DFT results

ilmenite CoMnO₃, start: r²SCAN by G0W0@r²SCAN → fundamental gap from single-shot GW on top of r²SCAN 0.99 eV, minimum direct quasiparticle gap within a single spin channel (G_0W_0, r²SCAN starting point) 1.02 eV, spin splitting of the conduction band edge (r2SCAN+G0W0) 0.32 eV, VBM spin splitting from G0W0 with an r2SCAN starting point 1.09 eV
rhombohedral CdMn₃O₄ (space group R3̄m, #166), start: r²SCAN by G0W0@r²SCAN → fundamental gap from single-shot GW on top of r²SCAN 1.50 eV, minimum direct quasiparticle gap within a single spin channel (G_0W_0, r²SCAN starting point) 1.50 eV, spin splitting of the conduction band edge (r2SCAN+G0W0) 0.00 eV, VBM spin splitting from G0W0 with an r2SCAN starting point 0.00 eV
2H-barium manganese trioxide (space group P6₃/mmc, #194), start: r²SCAN by G0W0@r²SCAN → fundamental gap from single-shot GW on top of r²SCAN 3.94 eV, minimum direct quasiparticle gap within a single spin channel (G_0W_0, r²SCAN starting point) 4.15 eV, spin splitting of the conduction band edge (r2SCAN+G0W0) 0.00 eV, VBM spin splitting from G0W0 with an r2SCAN starting point 0.00 eV
CoCl (space group Fm-3m), start: r²SCAN by G0W0@r²SCAN → fundamental gap from single-shot GW on top of r²SCAN 1.52 eV, minimum direct quasiparticle gap within a single spin channel (G_0W_0, r²SCAN starting point) 1.82 eV, spin splitting of the conduction band edge (r2SCAN+G0W0) 0.00 eV, VBM spin splitting from G0W0 with an r2SCAN starting point 0.00 eV
orthorhombic NiRh₂O₄ (nickel rhodite) (space group Imma, #74), start: r²SCAN by G0W0@r²SCAN → fundamental gap from single-shot GW on top of r²SCAN 1.47 eV, minimum direct quasiparticle gap within a single spin channel (G_0W_0, r²SCAN starting point) 1.53 eV, spin splitting of the conduction band edge (r2SCAN+G0W0) 0.00 eV, VBM spin splitting from G0W0 with an r2SCAN starting point 0.00 eV
trigonal CdNi₂O₃ (space group P3̄m1, #164), start: r²SCAN by G0W0@r²SCAN → fundamental gap from single-shot GW on top of r²SCAN 1.98 eV, minimum direct quasiparticle gap within a single spin channel (G_0W_0, r²SCAN starting point) 2.04 eV, spin splitting of the conduction band edge (r2SCAN+G0W0) 0.00 eV, VBM spin splitting from G0W0 with an r2SCAN starting point 0.00 eV
CrNbO4 (space group Cmmm), start: r²SCAN by G0W0@r²SCAN → fundamental gap from single-shot GW on top of r²SCAN 1.44 eV, minimum direct quasiparticle gap within a single spin channel (G_0W_0, r²SCAN starting point) 1.46 eV, spin splitting of the conduction band edge (r2SCAN+G0W0) 0.00 eV, VBM spin splitting from G0W0 with an r2SCAN starting point 0.00 eV [experiment: CrNbO4 (alloy, P42/mnm): band gap = 2.39 eV (UV-vis diffuse reflectance)]
rhombohedral MgMn(CO₃)₂ (space group R3̄, #148), start: r²SCAN by G0W0@r²SCAN → fundamental gap from single-shot GW on top of r²SCAN 7.02 eV, minimum direct quasiparticle gap within a single spin channel (G_0W_0, r²SCAN starting point) 7.07 eV, spin splitting of the conduction band edge (r2SCAN+G0W0) 0.00 eV, VBM spin splitting from G0W0 with an r2SCAN starting point 0.00 eV
tetragonal FePO₄ (ferric orthophosphate) (space group I4̄, #82), start: r²SCAN by G0W0@r²SCAN → fundamental gap from single-shot GW on top of r²SCAN 5.08 eV, minimum direct quasiparticle gap within a single spin channel (G_0W_0, r²SCAN starting point) 5.13 eV, spin splitting of the conduction band edge (r2SCAN+G0W0) 0.00 eV, VBM spin splitting from G0W0 with an r2SCAN starting point 0.00 eV